alpha-Ga2O3
functional: GFN1-xTB (tight binding)
volume: 10.4 Å³ per atom
measured: Ga2O3 (C2/m): volume = 10.44 Å³/atom (273 K, diffraction)

Y3Si6N11 in P4bm, #100, +1% isotropic strain within the (001) plane
functional: MACE-MPA-0 (machine-learned potential)
strain energy: 2.628 meV per atom
mean in-plane normal stress in the tension-positive convention: 3.435 GPa